* AlGa2P3 [I-4m2]: HSE06@PBE calculated energy gap 2.28 eV
* MgCdSe2 [P3m1]: PBE+SOC calculated energy gap 1.46 eV
* Cd2SSe, sheet: HSE03 calculated energy gap 0.84 eV
* C2ScTa [Fd-3m]: DFT-PBEsol calculated energy gap 0.00 eV
* CuAu-I ordered As2GaIn: DFT-HSE06 calculated energy gap 0.39 eV [observed: Ga0.5In0.5As (alloy): band gap 0.8 eV (polycrystal, 100 K, direct, n = 5e16 to 2.5e18 cm-3, photoconductivity)]
* Sb3GaSe2Te4, sheet: HSE06@PBE calculated energy gap 0.91 eV
* tetragonal perovskite BaO3Ti: PBE0 calculated energy gap 3.93 eV [observed: band gap 3.3 eV (tetragonal)]
* InAlSb2 [P3m1], +1.2% biaxial strain in the (0001) plane: r2SCAN+D3(BJ) calculated energy gap 0.60 eV
* AlW2Mo3 [Pm], -1% biaxial strain in the (100) plane: DFT-r2SCAN calculated energy gap 0.00 eV
* C7Mo6W [P-6m2], -1.6% isotropic strain within the (11-20) plane: DFT-PBEsol calculated energy gap 0.00 eV
* Nb2O5 [I4/mmm]: DFT-HSE06 calculated energy gap 2.36 eV [observed: Nb2O5 (phase not stated): band gap 3.4 eV (n-type)]
* Zn2Al2O5 [P63/mmc], at 8 GPa: DFT-HSE06 calculated energy gap 4.05 eV
* SrPbHf2O6 [P4/mmm]: HSE06@PBE calculated energy gap 4.60 eV
* tetragonal SrC2 [I4/mmm], +3% uniaxial strain along [001]: DFT-PBE calculated energy gap 1.69 eV
* Fe4LaP12 [Im-3], -1% isotropic strain within the (001) plane: DFT-PBEsol calculated energy gap 0.00 eV [observed: unstrained Fe4LaP12 (Im-3): band gap 0 eV (a metal, no gap)]
* WMoSi4 [P2], -0.8% biaxial strain in the (001) plane: RPBE calculated energy gap 0.00 eV